Calculated properties

compound & space group & system & experiment & functional & remark & ionization potential [eV] \\
\hline
skippenite (Bi$_2$Se$_2$Te) & - & freestanding sheet, 2-layer slab & - & HSE06@PBE & - & 5.74 \\
Mg5ZnO6 & - & (100) film, about 13 Å thick, with Sn for the outermost Mg & - & PBEsol & - & 5.03 \\
monoclinic ZrO2 & P21/c & (010) surface, 7.8 Å film & - & PBEsol & - & 3.67 \\
zinc-blende ZnS & - & (110) surface plane, film 11.4 angstroms in thickness & ionisation energy = 7.5 eV ((110) face, photoemission) & r²SCAN & - & 6.32 \\
SnPt$_2$S$_2$Te$_3$Se & - & freestanding sheet & - & LAK & doubtful & 5.55 \\
AlN & - & (10-10) surface plane, film 16.2 angstroms in thickness & AlN (P63mc): ionisation energy = 9.5 eV (air-exposed epitaxial film, unchanged after sputter and anneal, synchrotron ARUPS) & vdW-DF-cx & - & 5.68 \\
orthorhombic GaPO$_4$ & C222$_1$ & (110) surface plane, film 9.9 angstroms in thickness & - & PBE & - & 7.90 \\
rhombohedral NaYbS$_2$ & R-3m & (11-20) surface plane, film 5.8 angstroms in thickness & - & PBEsol & 4f levels left out & 4.60 \\
tetragonal LiAlO$_2$ & P4$_1$2$_1$2 & (001) surface plane, film 9.4 angstroms in thickness & - & PBEsol+D3(BJ) & - & 6.33 \\
tetragonal InTe & - & (100) surface plane, film 4.3 angstroms in thickness & - & HSEsol & - & 5.40 \\
monoclinic AgAlSSe & Cc & (010) surface plane, film 8.2 angstroms in thickness & - & LDA & - & 5.97 \\
rhombohedral Pb$_5$S$_3$Se$_2$ & R-3m & (11-20) surface plane, film 4.2 angstroms in thickness & - & PBE & - & 4.81 \\
3C-SiC & F-43m & (110) surface, 4.6 Å film, hydrogen-capped & - & PBE & - & 5.28 \\
AgCoO2 & R-3m & (11-20) surface, 8.5 Å film & - & PBE & - & 4.46 \\
ZnSnO3 & C2/m & (001) surface, 17.7 Å film & - & PBE+D3(BJ) & - & 7.46 \\
Pb3Se2Te & P21/m & (010) surface, 6.6 Å film & - & HSE06@PBE & - & 4.82 \\
Li2PdH4 & I4/mmm & (101) surface, 11.0 Å film & - & PBE & - & 5.49 \\
Ge$_3$N$_4$ & - & film, in (0001) orientation,, around 8 angstroms thick, outermost nitrogen swapped out for arsenic & - & PBEsol & - & 5.55 \\
orthorhombic GaAl$_2$Sb$_2$As & Imm2 & (100) surface plane, film 6.4 angstroms in thickness & - & r²SCAN+D3(BJ) & - & 5.23 \\
trigonal Te & P3$_1$21 & (0001) surface plane, film 5.9 angstroms in thickness & Te (P3121): ionisation energy = 4.9 eV (sum of gap and electron affinity) & MS2 & - & 5.70 \\
orthorhombic NaNO$_2$ & Imm2 & (100) surface plane, film 7.1 angstroms in thickness & - & PBEsol & - & 5.54 \\
orthorhombic In$_2$AlAs$_2$Sb & Imm2 & (010) surface plane, film 8.6 angstroms in thickness & - & r²SCAN & - & 4.89 \\
rhombohedral GaAl$_4$Sb$_5$ & R3m & (11-20) surface plane, film 6.5 angstroms in thickness & - & PBE+D3(BJ) & - & 4.86 \\
6R-PbI$_2$ & R-3m & freestanding sheet, 1 layer thick & - & LDA & - & 6.37 \\
orthorhombic Si$_2$N$_2$O & Cmc2$_1$ & (010) surface plane, film 8.3 angstroms in thickness & - & PBE & - & 6.53 \\
thortveitite (Sc2Si2O7) & C2/m & (110) surface, 10.2 Å film & - & PBE & - & 7.30 \\
rhombohedral Cu$_2$InAlO$_4$ & R-3m & (11-20) surface plane, film 4.6 angstroms in thickness & - & RPBE+D3 & - & 4.32 \\
wurtzite MgO & P6$_3$mc & (11-20) surface plane, film 5.0 angstroms in thickness & MgO (Fm-3m): ionisation energy = 9.1 eV (UPS) & LDA & - & 5.50 \\
nadorite (PbSbO$_2$Cl) & - & (100) surface plane, film 5.7 angstroms in thickness & - & PBEsol & - & 6.41 \\
trigonal Ti$_3$Pt$_3$Ge$_2$Si & P3m1 & (11-20) surface plane, film 8.4 angstroms in thickness & - & PBE & - & 4.23 \\
Al5P2As3 & I-4m2 & (100) surface, 4.0 Å film & - & PBEsol & - & 5.70 \\
Hg2MgSeTe2 & I-4m2 & (100) surface, 4.6 Å film & - & PBE & - & 5.43 \\